First-principles data

crystal	symmetry	system	functional	remark	result	expt.
In2Al2AsSb3	Pm	point defect As_Al^0 (next to 1 As and 3 Sb), 32-atom host supercell	B1WC	doubtful	computed widest band gap in the vicinity of the Fermi level 0.562 eV; computed energy of the lowest unoccupied state relative to the highest occupied state 0.562 eV	-
SiGe	P-4m2	-	evGW0@PBEsol	-	computed widest band gap in the vicinity of the Fermi level 0.623 eV; computed energy of the lowest unoccupied state relative to the highest occupied state 0.623 eV	Si0.5Ge0.5 (alloy, amorphous): optical gap 1.45 eV (film, hydrogenated a-Si,Ge:H, about 50 at.% Ge, glow discharge, Tauc plot)
YSc4InN6	P3m1	point defect Cd_Sc (site 3 of 4), 1 in every 12 substituted	LDA	-	computed widest band gap in the vicinity of the Fermi level 0.842 eV; computed energy of the lowest unoccupied state relative to the highest occupied state 0.000 eV	-
HgSbTeI	Cm	point defect In_Hg, 1 in every 6 substituted	HSE06	-	computed widest band gap in the vicinity of the Fermi level 0.477 eV; computed energy of the lowest unoccupied state relative to the highest occupied state 0.000 eV	-
rhombohedral Ba2BiTaO6	-	point defect W_Ta, 1 in every 4 substituted	DD-RSH-CAM	doubtful	computed widest band gap in the vicinity of the Fermi level 2.158 eV	Ba2BiTaO6 (R-3): band gap 3.2 eV (film, 40 nm, optical absorption)
As14In2Te19	P1	far pair	HSE06+D3(BJ)	doubtful	computed widest band gap in the vicinity of the Fermi level 0.278 eV; computed energy of the lowest unoccupied state relative to the highest occupied state 0.278 eV	-
LiCa2NTe	P4/mmm	-	r²SCAN0	-	computed widest band gap in the vicinity of the Fermi level 2.222 eV; computed energy of the lowest unoccupied state relative to the highest occupied state 2.222 eV	-
MgCdO2	Pmmn	point defect Va_O^0 (next to 4 Cd and 2 Mg), 32-atom host supercell	GW (G₀W₀@r²SCAN)	-	computed widest band gap in the vicinity of the Fermi level 2.607 eV; computed energy of the lowest unoccupied state relative to the highest occupied state 2.607 eV	-